DFT results

monoclinic GeSnSeTe [Cm] was studied in DFT-PBEsol, where its lattice constant a equals 7.247 Å, its lattice constant b equals 4.181 Å, its lattice constant c equals 14.12 Å, its density equals 6.270 g/cm³, its mean distance to the nearest neighbour equals 2.854 Å and its mean distance from Se to its 6 nearest neighbours equals 2.952 Å.
Within DFT-r2SCAN, beta-YbLaS₃ is found to have a lattice constant a of 3.963 Å, a lattice constant b of 12.73 Å and a lattice constant c of 9.524 Å. Experimentally, YbLaS3 (Cmcm) has a = 3.924, b = 12.632, c = 9.514 Å (diffraction, on the paper's own axes).
Within DFT-PBEsol, YNiBi [I-4m2] (under +2% of biaxial strain in the (001) plane) is found to have a lattice constant a of 4.609 Å and a lattice constant c of 6.333 Å.
rhombohedral YLaPS [R3m] was studied in DFT-r2SCAN, where its lattice constant a equals 4.088 Å and its lattice constant c equals 20.17 Å.
tetragonal AlPd₂Zr₂Sb [I4̄2d] was studied in DFT-PBEsol, where its lattice constant a equals 6.233 Å, its lattice constant c equals 12.47 Å, its density equals 7.462 g/cm³, its mean distance to the nearest neighbour equals 2.662 Å and its shortest distance between two atoms equals 2.643 Å.
A (110) film of CoTi2Se4 (about 10 Å thick) was studied in DFT-PBEsol, where its lattice constant a equals 5.999 Å, its lattice constant b equals 6.683 Å, its mean distance to the nearest neighbour equals 2.396 Å and its height between the outermost atoms equals 9.347 Å.
The Mo_Mn defect (14-fold site) in tetragonal Al₂Ir₂Mn₃Ti [P4̄m2] (1 of 12 replaced) was studied in DFT-PBEsol (remark: doubtful), where its lattice constant a equals 4.191 Å, its lattice constant c equals 5.929 Å, its mean distance from the doped site to its 14 nearest neighbours equals 2.764 Å and its change in volume per atom equals 1.464 %.
tetragonal GaIn₂Zr [I4/mmm] was studied in DFT-r2SCAN, where its lattice constant a equals 4.106 Å, its lattice constant c equals 9.787 Å, its density equals 7.862 g/cm³, its mean distance to the nearest neighbour equals 2.903 Å and its shortest distance between two atoms equals 2.903 Å.